First-principles data

RbCa<sub>3</sub>FeNb<sub>3</sub>O<sub>13</sub> (P2<sub>1</sub>) | r²SCAN | volume per atom: 13.2 Å^3/atom
B2 RhBe | r²SCAN | volume per atom: 10.6 Å^3/atom
YBi3Mg10O16 (P1) | r²SCAN | volume per atom: 12.0 Å^3/atom
Ce<sub>3</sub>O (P4/nmm) | r²SCAN | volume per atom: 21.8 Å^3/atom
PdIn2O4 (Immm) | r2SCAN+rVV10 | volume per atom: 13.2 Å^3/atom
Cd<sub>2</sub>O(O<sub>2</sub>) (P2<sub>1</sub>/c) | r²SCAN | volume per atom: 13.3 Å^3/atom
indium monofluoride (InF) (Fm-3m) | r²SCAN | volume per atom: 20.6 Å^3/atom
double perovskite La<sub>2</sub>MgSnO<sub>6</sub> | r2SCAN+rVV10 | volume per atom: 12.8 Å^3/atom
PTFE (CF<sub>2</sub>) (Pnma) | r2SCAN+rVV10 | volume per atom: 10.2 Å^3/atom
Tm4Rh7Ge6 (Im-3m) | r²SCAN | volume per atom: 16.7 Å^3/atom
BaCa<sub>6</sub>O(PO<sub>4</sub>)<sub>4</sub> (R-3m) | r²SCAN | volume per atom: 13.0 Å^3/atom; vs experiment: BaCa6O(PO4)4 (C2/m): volume = 13.06 Å³/atom (294 K, diffraction)
Be<sub>49</sub>C<sub>17</sub>N<sub>10</sub> (Cm) | r²SCAN | volume per atom: 6.8 Å^3/atom
Cs2Ti9Pb5Bi6 (Fmmm) | r2SCAN+rVV10 | volume per atom: 26.9 Å^3/atom
lithium hexafluoroantimonate(V) (LiSbF<sub>6</sub>) (R-3) | r²SCAN | volume per atom: 12.7 Å^3/atom
NaSb2Te2 (Immm) | r2SCAN+rVV10 | volume per atom: 30.6 Å^3/atom
Sr<sub>7</sub>Sn<sub>10</sub>As<sub>12</sub> (C2/m) | r2SCAN+rVV10 | volume per atom: 28.0 Å^3/atom
KTb3Cu8Si8 (P4/mmm) | r²SCAN | volume per atom: 16.0 Å^3/atom
thallium metavanadate (TlVO<sub>3</sub>) (P2<sub>1</sub>/m) | r²SCAN | volume per atom: 16.5 Å^3/atom
SiC (R3m) | r²SCAN | volume per atom: 10.3 Å^3/atom; vs experiment: SiC (P3m1): volume = 10.34 Å³/atom (diffraction)
LiRuRhSn (F-43m) | r2SCAN+rVV10 | volume per atom: 14.4 Å^3/atom
HgHfSe2 (P-3m1) | r2SCAN+rVV10 | volume per atom: 27.6 Å^3/atom
Ca<sub>2</sub>MnTiO<sub>6</sub> (P2<sub>1</sub>/c) | r²SCAN | volume per atom: 10.7 Å^3/atom
α-AgSO4 (C2/c) | r²SCAN | volume per atom: 13.1 Å^3/atom
Mg<sub>4</sub>NiO<sub>5</sub> (P2/m) | r2SCAN+U | volume per atom: 9.5 Å^3/atom